Simulation summary

PBE predicts that WMoN2 (P3m1) (remark: doubtful) has a mean Fermi speed of 3.334 10⁵ m/s.
PBEsol gives trigonal GaInPSb (P3m1) (remark: doubtful) a mean Fermi speed of 3.644 10⁵ m/s.
PBE predicts that trigonal In2NAs (P3m1) (remark: doubtful) has a mean Fermi speed of 3.728 10⁵ m/s.
PBEsol predicts that trigonal CrRe2 (P-3m1) (remark: doubtful) has a mean Fermi speed of 4.236 10⁵ m/s.
LDA predicts that AuCu3-type Ga3Lu has a mean Fermi speed of 7.956 10⁵ m/s.
LDA predicts that hexagonal zirconium nitride (ZrN) (P6_3/mmc) (remark: doubtful) has a mean Fermi speed of 4.864 10⁵ m/s.
r²SCAN gives cubic FeCo2Si (Fm-3m) a mean Fermi speed of 7.958 10⁵ m/s and a largest atomic spin magnetic moment of 3.079 μB. In the lab, it shows an ordered moment of 2.6 μB (L2_1 full Heusler, for Fe, 300 K, XMCD at L2).
PBE predicts that L12 Pd3Ti (Pm-3m) has a mean Fermi speed of 2.590 10⁵ m/s.